- HgTe [F-43m]: HSE06+D3 C33 58.9 GPa, C44 22.1 GPa, C66 22.1 GPa; vs lab value: C44 = 21.16 GPa (single crystal, 290 K, ultrasonic)
- beta-AgI [P63mc]: PBE a-axis length 4.685 Å, cell length c 7.662 Å; vs lab value: a = 4.596, c = 7.5 Å (iodargyrite, zincite type, 298 K, X-ray diffraction)
- CoSb3 skutterudite: r2SCAN0 atomic volume 22.7 Å^3/atom; vs lab value: volume = 23.69 Å³/atom (diffraction)
- HoVO4 [I41/amd]: BEEF-vdW E_form -3.07 eV atom⁻¹
- CoTiO3 [R-3]: vdW-DF-cx (remark: the same as without the splitting, since it is a metal in vdW-DF-cx) highest Γ-point phonon frequency including LO-TO splitting 649 cm^-1
- MgGa2S4 [C2/c]: HSEsol atomic volume 20.6 Å^3/atom; vs lab value: volume = 20.81 Å³/atom (diffraction)
- paraelectric RbH2PO4 [I-42d]: r2SCAN a-axis length 7.566 Å, cell length c 7.267 Å; vs lab value: a = 7.58, c = 7.28 Å (H2_2 (KH2PO4 type))
- MgCu2 [Fd-3m]: MACE-MPA-0 (a learned potential that was trained on PBE), at its own relaxed structure and not DFT's atomic volume 14.6 Å^3/atom; vs lab value: volume = 14.42 Å³/atom (diffraction)
- V4O7 [P-1]: PBE0 calculated electronic band gap 2.91 eV; vs lab value: band gap = 0.15 eV
- cubic Hf3N4 [I-43d]: optB86b-vdW modulus of elasticity in shear (isotropic) 143 GPa, E_iso 361 GPa, ν (polycrystalline) 0.258, C11 454 GPa, C12 146 GPa, C13 146 GPa
- Heusler Co2TiSn [Fm-3m]: r2SCANh a-axis length 6.066 Å; vs lab value: a = 6.06 Å (diffraction)
- Tl2SnS3 [C2/m], on the r2SCAN+rVV10 structure: HSE06 calculated minimum direct band gap 1.48 eV; vs lab value: band gap = 1.44 eV (monoclinic)